{"compound": "V3Fe5", "space_group": "R32", "method": "RPA@PBEsol", "remark": "doubtful: it includes the strain energy of another functional's geometry", "formation energy [eV/atom]": -0.1}
{"compound": "tetragonal ScZr₂MgN", "space_group": "P4/mmm", "system": "+1.6% biaxial strain in the (001) plane", "method": "DFT-HSE06", "volume [Å³/atom]": 19}
{"compound": "monoclinic NaHClBr", "space_group": "Cm", "method": "DFT-r2SCAN", "static dielectric constant": 7}
{"compound": "CsNCO", "space_group": "R3m", "method": "SevenNet-0 (machine-learned potential)", "lowest optical phonon at the zone centre (negative if imaginary) [cm⁻¹]": 82.09}
{"compound": "trigonal SrCuO₆I", "space_group": "P312", "system": "-0.75% uniaxial strain along [1-100]", "method": "DFT-HSE06", "lowest optical phonon at the zone centre (negative if imaginary) [cm⁻¹]": 120.7}
{"compound": "Ge2S3Se", "space_group": "Pm", "system": "on the lattice of Hf2S3Se", "method": "DFT-HSE06", "computed smallest direct gap [eV]": 1.150}
{"compound": "monoclinic ZnCdSSe", "space_group": "Cm", "method": "DFT-HSE06", "computed smallest direct gap [eV]": 2.123, "measured": "Cd0.5Zn0.5S0.5Se0.5 (wurtzite, P63mc): band gap 2.43 eV (film, 300 K, optical transmission)"}
{"compound": "tetragonal HfS", "space_group": "I4₁md", "method": "DFT-PBEsol", "formation energy [eV/atom]": -1.6}